{"formula": "Al2NP(11-20) surface", "sg": "R3m, rhombohedral", "case": "slab thickness = 5.2 Å", "xc": "HSE06 hybrid DFT", "ionisation energy [eV]": 5.77}
{"formula": "GaInSSe", "sg": "R3m, rhombohedral", "case": "sheet, layer count 2", "xc": "rSCAN", "remark": "doubtful", "ionisation energy [eV]": 6.52}
{"formula": "ordered Ge0.5Si0.5O2(010) surface", "sg": "Cmmm, orthorhombic", "case": "slab thickness = 9.2 Å", "xc": "MS2", "ionisation energy [eV]": 7.74}
{"formula": "Al2InAsSb2(010) surface", "sg": "Cm, monoclinic", "case": "slab thickness = 8.7 Å", "xc": "DFT (PBE)", "ionisation energy [eV]": 4.86}
{"formula": "HfSe2", "sg": "P21/c", "case": "(001) surface, 6.6 Å film", "xc": "RPBE", "ionisation energy [eV]": 6.01}
{"formula": "ordered MgS0.5Se0.5(11-20) surface", "sg": "R-3m, rhombohedral", "case": "slab thickness = 9.4 Å", "xc": "r2SCAN meta-GGA", "ionisation energy [eV]": 5.07}
{"formula": "ordered Hf0.5Zr0.5O2(010) surface", "sg": "Pc, monoclinic", "case": "slab thickness = 10.5 Å", "xc": "DFT (PBE)", "ionisation energy [eV]": 7.18}
{"formula": "ordered Cd0.5Hg0.5Te(11-20) surface", "sg": "P3m1, trigonal", "case": "slab thickness = 4.6 Å", "xc": "DFT (PBEsol)", "ionisation energy [eV]": 5.36}
{"formula": "BiSb3Se4Te2", "sg": "Pm, monoclinic", "case": "sheet, 1 layer thick", "xc": "PBE+D3(BJ)", "ionisation energy [eV]": 5.53}
{"formula": "MgZnO2", "sg": "C2/m", "case": "(010) surface, 7.5 Å film", "xc": "DFT (PBEsol)", "ionisation energy [eV]": 4.80}
{"formula": "InBNSb(11-20) surface", "sg": "P3m1, trigonal", "case": "slab thickness = 3.6 Å", "xc": "rev-vdW-DF2", "ionisation energy [eV]": 4.54}
{"formula": "rhombohedral tungsten disulfide", "case": "sheet, layer count 3", "xc": "PBE0", "remark": "doubtful", "ionisation energy [eV]": 5.73, "experiment": "WS2 (R3m): ionisation energy 5.74 eV (film, 1 layer)"}
{"formula": "In2Ga2AlP5", "sg": "R3m", "case": "(11-20) surface, 7.9 Å film", "xc": "DFT (PBEsol)", "ionisation energy [eV]": 5.40}
{"formula": "ordered ZnS0.75Se0.25(11-20) surface", "sg": "P3m1, trigonal", "case": "slab thickness = 3.8 Å", "xc": "DFT (PBEsol)", "ionisation energy [eV]": 6.10}
{"formula": "Al2AsP", "sg": "Pmc21", "case": "(010) surface, 6.8 Å film", "xc": "HSE06@PBE", "ionisation energy [eV]": 5.76}
{"formula": "SrBi2O6", "sg": "P-31m", "case": "(11-20) surface, 5.6 Å film", "xc": "DFT (PBEsol)", "ionisation energy [eV]": 7.11}
{"formula": "NbSeSBr2", "sg": "C2/m, monoclinic", "case": "sheet, 1 layer thick", "xc": "PBE+D3(BJ)", "ionisation energy [eV]": 5.50}
{"formula": "ordered Hf0.5Ti0.5O2(100) surface", "sg": "Pmma, orthorhombic", "case": "slab thickness = 5.8 Å", "xc": "DFT (PBE)", "ionisation energy [eV]": 6.30}
{"formula": "silica", "case": "(10-10) film, thickness: approx. 7 Å", "xc": "revPBE", "ionisation energy [eV]": 7.28}
{"formula": "anti-Ruddlesden-Popper Ca4P2O(100) surface", "case": "slab thickness = 4.5 Å", "xc": "r2SCAN meta-GGA", "ionisation energy [eV]": 3.16}
{"formula": "β-Ge3N4", "sg": "P63/m", "case": "(0001) surface, 4.6 Å film", "xc": "PBE+D3", "ionisation energy [eV]": 6.06}
{"formula": "β-Sn3N4", "sg": "P63/m", "case": "(0001) surface, 6.9 Å film", "xc": "HSEsol", "ionisation energy [eV]": 5.92, "experiment": "Sn3N4 (Fd-3m): ionisation energy 5.9 eV (film)"}
{"formula": "boron nitride", "sg": "P-6m2, hexagonal", "case": "sheet, 1 layer thick", "xc": "HSE06@PBE", "ionisation energy [eV]": 6.64}
{"formula": "SnPbO2(11-20) surface", "sg": "R3m, rhombohedral", "case": "slab thickness = 3.8 Å", "xc": "DFT (PBE)", "ionisation energy [eV]": 4.56}
{"formula": "ordered Ga0.5Al0.5As(100) surface", "sg": "Pmn21, orthorhombic", "case": "slab thickness = 4.0 Å", "xc": "DFT (PBEsol)", "ionisation energy [eV]": 5.45}
{"formula": "ordered ZnSe0.5Te0.5(11-20) surface", "sg": "P3m1, trigonal", "case": "slab thickness = 4.1 Å", "xc": "HSEsol", "ionisation energy [eV]": 6.41}
{"formula": "magnesium oxide(001) surface", "sg": "Fm-3m, cubic", "case": "slab thickness = 8.5 Å", "xc": "r2SCAN+rVV10", "ionisation energy [eV]": 5.54, "experiment": "MgO (Fm-3m): ionisation energy 6.7 eV (MIES)"}
{"formula": "YSc2InAlN5", "sg": "Imm2", "case": "(010) surface, 6.9 Å film", "xc": "DFT (PBEsol)", "ionisation energy [eV]": 3.88}
{"formula": "wurtzite indium nitride(11-20) surface", "sg": "P63mc, hexagonal", "case": "slab thickness = 5.3 Å", "xc": "DFT (PBEsol)", "ionisation energy [eV]": 5.27}
{"formula": "gallium selenide", "case": "sheet", "xc": "DFT (PBEsol)", "ionisation energy [eV]": 5.84}
{"formula": "Pb2SeS", "case": "sheet", "xc": "DFT (PBEsol)", "ionisation energy [eV]": 4.40}
{"formula": "CuPt-ordered In0.5Ga0.5Sb(11-20) surface", "case": "slab thickness = 11.4 Å", "xc": "AM05", "ionisation energy [eV]": 4.49}